Calculated properties

| Formula | Space group | System | Method | Remark | Result | measured |
|---|---|---|---|---|---|---|
| SnGe | F-43m | (110) surface, 11.0 Å film, hydrogen-capped | PBE | - | slab thickness between the outermost non-H nuclei 8.683 Å; closest contact distance among atoms other than hydrogen 2.660 Å | - |
| ceria (CeO2) | Fm-3m | (111) surface, 6.3 Å film | TPSS | - | E_vac − E_CBM 4.37 eV | CeO2 (Fm-3m): electron affinity 4 eV (from conduction band minimum versus vacuum) |
| rhombohedral Na3LiTa4O12 | R32 | - | PBEsol | doubtful | m_e* 0.51 m_e | - |
| InGaAl2N4 | P-42m | neutral In vacancy, 32-atom cell | HSE06 | - | total magnetic moment per cell 3 μ_B; maximum local spin moment 0.518 μ_B | - |
| monoclinic Cs2SnBrCl2I3 | Cm | - | PET-OMAD-S (machine-learned potential) | - | E_form -1.28 eV/atom | - |
| trigonal BaCa2S3 | P-3m1 | (11-20) surface, 8.3 Å film | PBE+D3(BJ) | - | ionization potential 4.25 eV | - |
| trigonal TaNbC | P3m1 | (11-20) surface, 4.7 Å film | r2SCAN | - | calculated band gap 0.00 eV | - |
| alpha-cristobalite SiO2 | P41212 | (100) surface, 10.2 Å film | PBE | - | ionization potential 7.16 eV | SiO2 (amorphous): ionisation energy 9.4 eV |
| orthorhombic Ga5Al2Sb7 | Imm2 | neutral vacant Ga site (Va_Ga) (site 2 of 3), 28-atom cell | AM05 | doubtful | total magnetic moment per cell 0.222 μ_B; maximum local spin moment 0.038 μ_B | - |
| TiS2 | P-3m1 | sheet, 1 layer | optB88-vdW | - | E_vac − E_CBM 5.80 eV | - |
| monoclinic NbW2Si6 | C2/m | (100) surface, 16.0 Å film | optB88-vdW | - | vacuum work function 4.48 eV | - |
| Fe2CoO3 | - | (001) surface slab, about 13 Å thick, with Sn for the outermost Fe | LDA | - | density of electronic states g(E) within roughly 0.2 eV on either side of the Fermi level 0.639 states/eV per atom; DOS spin polarization near E_F -41.94 %; maximum local spin moment 3.506 μ_B | - |
| hexagonal TaNbC2 | P-6m2 | (11-20) surface, 9.2 Å film | PET-OMAD-S (machine-learned potential) | - | surface energy per unit area 2.30 J/m2 | - |
| monoclinic Ti2GeSi3 | C2 | (100) surface, 4.2 Å film | PBE | - | average nearest-neighbor distance 2.471 Å; film thickness t from the outermost nuclear positions 2.516 Å; shortest interatomic distance 2.419 Å | - |
| MoS2 | - | neutral vacant S site (Va_S) in a sheet, 36-atom cell | PBE | - | E_vac − E_CBM 4.77 eV | - |
| La2Ni2In | P4/mbm | neutral In vacancy, 30-atom cell, from the pure elements | PBEsol | - | formation enthalpy 1.75 eV | - |
| monoclinic PtSSe | C2/m | neutral vacant S site (Va_S), 36-atom cell | PBE+D3(BJ) | - | mean radial shift ⟨Δr⟩ of the defect's first neighbours (negative if inward) -0.006 Å; largest displacement magnitude among host-lattice atoms 0.086 Å | - |
| monoclinic Pb2STe | C2/m | (010) surface, 11.0 Å film | PBE | - | E_vac − E_CBM 4.22 eV | - |
| alpha-Ti | - | (0001) surface, 7.0 Å film | LDA (VWN) | - | calculated band gap 0.00 eV | bulk Ti (P63/mmc): band gap 0 eV (a metal, no gap) |
| Ni2GeSi | - | (100) film, about 9 Å thick, with V for the outermost Ge | PBE | - | magnetic moment 0.26 μB per atom | - |
| trigonal Sn3Ge4Si5 | P3m1 | neutral vacant Si site (Va_Si) (site 2 of 5), 36-atom cell, from the pure elements | PET-OMat-S (machine-learned potential) | - | formation enthalpy 1.04 eV | - |
| GaSnTe2 | P4/mmm | (110) surface, 9.1 Å film | r2SCAN | - | density of electronic states g(E) within roughly 0.2 eV on either side of the Fermi level 0.361 states/eV per atom | - |
| FeCoNi2 | Pmmm | (110) surface, 8.0 Å film | r2SCAN | - | density of electronic states g(E) within roughly 0.2 eV on either side of the Fermi level 0.706 states/eV per atom; DOS spin polarization near E_F -60.39 %; maximum local spin moment 3.069 μ_B | - |
| trigonal NbW3S7Se | P3m1 | Sb replacing S (Sb_S) (site 1 of 7), 1 in 21 | rev-vdW-DF2 | doubtful: the average over energy may be far from the value at the Fermi level itself, and can even change the other way | density of electronic states g(E) within roughly 0.4 eV on either side of the Fermi level 0.196 states/eV per atom | - |
| FePd | R-3m | (11-20) surface, 6.8 Å film | PBE | doubtful | DOS spin polarization near E_F -62.54 % | - |
| L10 PdAu | P4/mmm | - | r2SCAN | - | volume 16.2 Å3/atom | - |
| rhombohedral InGa2AlP4 | R3m | neutral vacant P site (Va_P) (next to 3 Al and 1 Ga), 32-atom cell, from the pure elements | PBEsol | doubtful | formation enthalpy 3.73 eV | - |
| hexagonal NbSi2 | - | (0001) surface, 4.4 Å film | revPBE | - | density of electronic states g(E) within roughly 0.2 eV on either side of the Fermi level 0.558 states/eV per atom | - |
| β-GaAlO3 | C2/m | (100) surface, 5.9 Å film | PBE0@PBE | - | calculated lowest direct band-gap energy E_dir 5.458 eV | GaAlO3 (alloy, R-3c): band gap 6.45 eV (film, XPS energy-loss onset) |
| α-cristobalite-like CO2 | - | (100) surface, 4.0 Å film | r2SCAN | - | E_vac − E_CBM 3.04 eV | - |
| beta-HGaO2 | - | - | rSCAN | - | calculated largest spacing between adjacent energy levels near the Fermi level 4.034 eV; calculated HOMO-LUMO energy gap ΔE_HL 4.034 eV | HGaO2 (Pnma): band gap 4.9 eV (nanostructure, UV-vis absorption) |
| hexagonal WSiC2 | P63mc | Ga replacing Si (Ga_Si), 1 in 8 | PBE | - | a 3.134 Å; lattice parameter c 11.24 Å; average nearest-neighbor distance at the 4-coordinate dopant site 2.074 Å; ΔV/V (per-atom volumes) 1.516 % | - |